DFT results

SnGe2Si3N8 (Pm), +2% strain applied along the [001] axis by DFT (PBE) (remark: without LO-TO splitting) → highest phonon wavenumber at q = 0 (without LO–TO splitting) 1002 cm-1
ZrTiO4 (zirconium titanate) (Cmmm), strained +1.5% in shear between [100] and [001] by DFT (PBE) → avg. NN distance r_NN 2.004 Å, shortest O–neighbor distance in the first coordination shell 1.976 Å, maximum first-shell O–neighbour separation r_max 2.129 Å
γ-copper iodide (F-43m) by GFN1-xTB (tight binding) → average volume per atom 29.7 Å3/atom [experimental value: volume 27.74 Å³/atom (diffraction)]
NiWO4 (nickel(II) tungstate) (P2/c) by PBEsol+U (remark: doubtful) → hole effective mass m_h* harmonically averaged over directions 1.648 mₑ